Calculated properties

Al3 As1 Te3 (space group Cm, monoclinic); r2SCAN+rVV10 (remark: without LO-TO splitting); highest optical phonon frequency at Γ: 382 cm-1
Ba3 O5 Sc2 Te1 (space group P4/mmm, tetragonal); DFT (r2SCAN) (remark: without LO-TO splitting); highest optical phonon frequency at Γ: 725 cm-1
Co1 F5 Zn1 (space group C2/c, monoclinic); r2SCAN+U (remark: without LO-TO splitting); highest optical phonon frequency at Γ: 608 cm-1
Hg3 S1 Te2 (space group Cmc21, orthorhombic); r2SCAN+rVV10 (remark: without LO-TO splitting); highest optical phonon frequency at Γ: 260 cm-1
Co3 F8 Zn1 (space group C222, orthorhombic); r2SCAN+U (remark: without LO-TO splitting); highest optical phonon frequency at Γ: 481 cm-1
Ge3 Mn3 O15 Sr4 (space group P63/m, hexagonal); r2SCAN+U (remark: has imaginary modes; without LO-TO splitting); highest optical phonon frequency at Γ: 782 cm-1
Ag6 Cu1 F8 (space group C2/m, monoclinic); DFT (r2SCAN) (remark: has imaginary modes; without LO-TO splitting); highest optical phonon frequency at Γ: 466 cm-1
Ge1 Mg4 Si1 (space group P4/mmm, tetragonal); DFT (r2SCAN) (remark: without LO-TO splitting); highest optical phonon frequency at Γ: 344 cm-1
digallium pentatelluride (space group Cc, monoclinic); r2SCAN+rVV10 (remark: without LO-TO splitting); highest optical phonon frequency at Γ: 250 cm-1
Ca1 Mn1 O6 Ru1 (space group P312, trigonal); r2SCAN+U (remark: without LO-TO splitting); highest optical phonon frequency at Γ: 706 cm-1
gadolinium tungstate (space group Pbcn, orthorhombic); DFT (r2SCAN) (remark: without LO-TO splitting); highest optical phonon frequency at Γ: 1013 cm-1
B1 F7 Sn2 (space group Pnma, orthorhombic); r2SCAN+rVV10 (remark: without LO-TO splitting); highest optical phonon frequency at Γ: 1072 cm-1
F4 Mg1 Sn1 (space group C2/c, monoclinic); DFT (r2SCAN) (remark: has imaginary modes; without LO-TO splitting); highest optical phonon frequency at Γ: 456 cm-1
Al1 N1 O1 Zn1 (space group Pca21, orthorhombic); DFT (r2SCAN) (remark: without LO-TO splitting); highest optical phonon frequency at Γ: 907 cm-1
Mn1 O6 Sr2 Ta1 (space group C2/m, monoclinic); r2SCAN+U (remark: has imaginary modes; without LO-TO splitting); highest optical phonon frequency at Γ: 836 cm-1
Sr2Cr2OSe2F2 (space group I4/mmm); r2SCAN+U (remark: without LO-TO splitting); highest optical phonon frequency at Γ: 467 cm-1
AlNbO4 (space group I41md); DFT (r2SCAN) (remark: without LO-TO splitting); highest optical phonon frequency at Γ: 866 cm-1
Ca5Ge2P6 (space group Pbam); DFT (r2SCAN) (remark: without LO-TO splitting); highest optical phonon frequency at Γ: 366 cm-1
Mo3 Se4 Te2 (space group P-6m2, hexagonal); r2SCAN+rVV10 (remark: without LO-TO splitting); highest optical phonon frequency at Γ: 347 cm-1
Eu1 K1 O3 Pd1 (space group C2/m, monoclinic); DFT (r2SCAN) (remark: without LO-TO splitting); highest optical phonon frequency at Γ: 670 cm-1
Rb2W2O7 (space group P21/c); DFT (r2SCAN) (remark: without LO-TO splitting); highest optical phonon frequency at Γ: 913 cm-1
Ca1 Sn1 Sr1 (space group Pnma, orthorhombic); DFT (r2SCAN) (remark: without LO-TO splitting); highest optical phonon frequency at Γ: 189 cm-1
indium manganite (space group P63/mmc, hexagonal); r2SCAN+U (remark: without LO-TO splitting); highest optical phonon frequency at Γ: 721 cm-1 [measured: MnInO3 (hexagonal ferroelectric P6_3cm, P63cm): highest zone-centre phonon = 680 cm⁻¹ (10 K, polarised Raman spectroscopy)]
Cl2 Cs1 Li1 (space group P4/nmm, tetragonal); r2SCAN+rVV10 (remark: without LO-TO splitting); highest optical phonon frequency at Γ: 387 cm-1
F7 Na3 W1 (space group Cm, monoclinic); r2SCAN+U (remark: has imaginary modes; without LO-TO splitting); highest optical phonon frequency at Γ: 574 cm-1
LiCaP3O9 (space group P-1); DFT (r2SCAN) (remark: without LO-TO splitting); highest optical phonon frequency at Γ: 1290 cm-1
calcium gallate (space group Pna21, orthorhombic); DFT (r2SCAN) (remark: without LO-TO splitting); highest optical phonon frequency at Γ: 764 cm-1
CuZn(SO4)2 (space group C2/m); DFT (r2SCAN) (remark: has imaginary modes; without LO-TO splitting); highest optical phonon frequency at Γ: 1211 cm-1
Ba2 O1 S1 (space group Pmn21, orthorhombic); r2SCAN+rVV10 (remark: without LO-TO splitting); highest optical phonon frequency at Γ: 300 cm-1
Ag1 Au1 F6 Ni1 (space group P-31c, trigonal); r2SCAN+U (remark: without LO-TO splitting); highest optical phonon frequency at Γ: 407 cm-1
Cs1 Ga1 H1 O10 P3 (space group C2, monoclinic); DFT (r2SCAN) (remark: has imaginary modes; without LO-TO splitting); highest optical phonon frequency at Γ: 1346 cm-1
rocksalt potassium bromide; r2SCAN+rVV10 (remark: without LO-TO splitting); highest optical phonon frequency at Γ: 125 cm-1 [measured: KBr (Fm-3m): highest zone-centre phonon = 115 cm⁻¹ (film, far-infrared transmission)]